First-principles data

When pseudo-hollandite TlCr5Se8 is calculated with BLYP, the a-axis length is 19.560 angstrom, the lattice constant b is 3.761 angstrom, the cell parameter along the c axis is 9.295 angstrom and the angle between the a and c axes is 106.31 degrees. Experiment gives it a = 18.699, b = 3.594, c = 8.942 Å (diffraction, on the paper's own axes).
We ran HSE06 on orthorhombic LuFeO3 and found that its a-axis length is 5.543 angstrom, its lattice constant b is 7.586 angstrom and its cell parameter along the c axis is 5.209 angstrom. Experiment gives it a = 5.215, b = 5.554, c = 7.564 Å (orthorhombic perovskite, Pbnm setting, powder XRD, on the paper's own axes).
We ran vdW-DF2 on monoclinic magnesium tungstate (remark: without LO-TO splitting) and found that its highest phonon wavenumber at q = 0 (without LO–TO splitting) is 858 1/cm. Experimentally, MgWO4 (P2/c) has a highest zone-centre phonon of 916.8 cm⁻¹ (wolframite, highest Raman-active mode (Ag); infrared modes not listed, Raman spectroscopy).
When L12 YPd3 is calculated with PBEsol, the total magnetic moment per atom is 0.00 μB/atom.
We ran PBE0 on cubic vanadium monoxide and found that its Debye characteristic temperature is 663 K. Measurements on it find a Debye temperature of 614 K.
When europium(III) fluoride in Pnma, no. 62 is calculated with HSE06, the spin moment per Eu atom is 5.89 μB.
We ran HSE06+D3 on filled skutterudite CeFe4P12 and found that its V/N is 13.0 A^3/atom.
When tetragonal bismuth oxybromide in P4/nmm, no. 129 is calculated with r²SCAN, corrected for spin-orbit coupling, the formation enthalpy is -1.08 eV per atom. Measurements on it find a formation enthalpy of -297 kJ/mol.
We ran DD-RSH-CAM with spin-orbit coupling on In4(P2S6)3 in P21/c (on the r2SCAN+rVV10 structure) and found that its computed bandgap is 3.04 eV.
We ran vdW-DF2 on cubic magnesium germanide and found that its formation enthalpy is -0.31 eV per atom. As measured, Mg2Ge (Fm-3m) has a formation enthalpy of -115 kJ/mol.
We ran revPBE on L12 scandium trialuminide and found that its V/N is 17.6 A^3/atom.
We ran r2SCAN on C54 TiSi2 in Fddd and found that its effective isotropic shear modulus μ is 122 GPa, its Young's modulus (isotropic average) is 288 GPa, its Poisson coefficient ν in the isotropic approximation is 0.179, its elastic constant C11 is 339 GPa, its elastic constant C12 is 22.1 GPa and its elastic constant C13 is 86.8 GPa. In experiments on TiSi2 (Fddd), the shear modulus is 116.9 GPa (single crystal, Hill average of Nakamura's measured elastic constants), the Young's modulus is 255.6 GPa (orthorhombic) and the Poisson's ratio is 0.24.
We ran SCAN on CeS in Fm-3m and found that its formation enthalpy is -2.31 eV per atom. As measured, it has a formation enthalpy of -456.5 kJ/mol (cubic, 298 K).
We ran HSE06 on rock-salt VN in Fm-3m and found that its computed smallest valence-to-conduction band separation at the same k-point is 1.39 eV.
We ran vdW-DF-cx on Ca2MgSi2O7 in P-421m and found that its effective isotropic shear modulus μ is 37.7 GPa, its Young's modulus (isotropic average) is 99.5 GPa, its Poisson coefficient ν in the isotropic approximation is 0.318, its elastic constant C11 is 147 GPa, its elastic constant C12 is 84.5 GPa and its elastic constant C13 is 51.0 GPa. Measurements on Ca2MgSi2O7 (P-421m) find a C11 of 175 GPa (295 K, piezoelectric resonance) and a C13 of 66 GPa (295 K, piezoelectric resonance).
We ran BLYP on CsSc(SeO3)2 in Pnma, no. 62 (remark: it relaxed far from the starting structure) and found that its a-axis length is 18.401 angstrom, its lattice constant b is 5.739 angstrom and its cell parameter along the c axis is 7.367 angstrom. In the lab, it shows a = 17.48, b = 5.604, c = 6.992 Å (298 K, diffraction, on the paper's own axes).